Simulation summary

1. AgKCsAs (Ama2): SevenNet-0 (machine-learned potential) Hill shear modulus 6.95 GPa, Young's modulus E in the Hill approximation 17.93 GPa, maximum zone-centre vibrational frequency of the computational cell 208.7 cm⁻¹, excess enthalpy over a mechanical mixture of Cmcm Cs2AgAs and Cmcm K2AgAs 15.86 meV per atom, Poisson's ratio ν_H in the Hill approximation 0.290, polycrystalline longitudinal sound velocity 2.377 km s⁻¹
2. MnCrNb2 (Fm-3m), constrained to the Nb2CrRu lattice: r2SCAN+rVV10 (remark: doubtful) average Fermi velocity 4.802 10⁵ m/s
3. Hg2CdMg3Se6 (C2/m): GGA-PBEsol (remark: doubtful) average high-frequency dielectric constant 7.103, orientationally averaged refractive index in the long-wavelength limit 2.665
4. Hg6SeTe5 (P-4m2): PET-OMat-S (machine-learned potential) heat of formation -0.16 eV per atom
5. HgO (R3m): r²SCAN cell volume per atom 17.6 Å³ per atom; vs measured: HgO (Imm2): volume 16.13 Å³/atom (diffraction)
6. Ca2BaSeO6 (R-3), -2% (0001) biaxial strain: PET-OMat-S (machine-learned potential) cell volume per atom 14.4 Å³ per atom
7. HfZrTi2S8 (P3m1), -1% uniaxial strain along [11-20]: MACE-MPA-0+D3(BJ) (machine-learned potential) elastic strain energy 0.911 meV per atom, σ_uniaxial (tensile > 0) -1.441 GPa
8. Ga2In2PSb3 (P3m1), uniaxial strain ε = +0.8% along [0001]: r²SCAN (remark: without LO-TO splitting) highest Γ-point phonon frequency 309 cm⁻¹
9. AlAuTi (Immm): BEEF-vdW cell volume per atom 16.6 Å³ per atom
10. Al2In2PSb3 (Pmm2): r2SCAN+SOC (remark: doubtful: it includes the strain energy of another functional's geometry) heat of formation -0.28 eV per atom
11. In2HfN2 (Pm): rVV10 density of states within about 0.4 eV of the Fermi energy 0.314 states/eV per atom, maximum zone-centre vibrational frequency of the computational cell 621.3 cm⁻¹
12. anatase TiO2, -0.8% (001) biaxial strain: MS2 calculated energy gap 2.60 eV; vs measured: unstrained TiO2 (anatase, I41/amd): band gap 3.2 eV (bulk)
13. Zr3Ti6CN2 (C2/m): PET-MAD-S 1.6 (machine-learned potential) (remark: without LO-TO splitting) highest Γ-point phonon frequency 639 cm⁻¹
14. ordered Mo0.75W0.25Se3 (R-3): PET-OMAD-S (machine-learned potential) incompressibility 75 GPa
15. Fe2P2O7 (C2/m): SevenNet-l3i5 (machine-learned potential) (remark: doubtful: it relaxed to a cell whose proportions differ from the given one's by over 8%) cell volume per atom 11.5 Å³ per atom; vs measured: Fe2P2O7 (P21/c): volume 10.37 Å³/atom (296 K, diffraction)
16. ZrHfS3Te (Cm): r2SCAN+D3(BJ) minimum first-shell coordination distance d_min of S 2.517 Å, maximum first-shell bond length around sulfur 2.581 Å
17. chalcopyrite CdGeP2: SevenNet-l3i5 (machine-learned potential) cell volume per atom 23.2 Å³ per atom; vs measured: volume 22.15 Å³/atom (diffraction)
18. CaMg2I6 (C2/m): HSE06+D3 mean Ca-site bond distance (CN = 6) 3.108 Å
19. SnZnCuTi (Pmmm): PET-OMAD-S (machine-learned potential) lowest q = 0 optical phonon frequency ν_opt (minus sign if imaginary) 79.23 cm⁻¹
20. CaPt3Al2 (P6/mmm): rMS-RPBEl heat of formation -1.06 eV per atom
21. InNiZnSc (F-43m): PBEsol+DMFT maximum long-time d-shell magnetic moment in the paramagnetic phase 0.075 Bohr magnetons, largest instantaneous d-shell moment m_inst 0.961 Bohr magnetons, quasiparticle mass enhancement 1.159
22. PbB2ZrS3O3 (P1): GGA-PBEsol incompressibility 41 GPa
23. Cu2Au2YSr (P-3m1): GGA-PBEsol density of states within about 0.2 eV of the Fermi energy 0.595 states/eV per atom, Hill shear modulus 19.88 GPa, Young's modulus E in the Hill approximation 54.45 GPa, elastic stiffness c11 115.0 GPa, elastic stiffness c12 84.83 GPa, elastic stiffness c13 45.41 GPa
24. In5PdSc (P4/mmm): optB88-vdW density of states within about 0.2 eV of the Fermi energy 0.416 states/eV per atom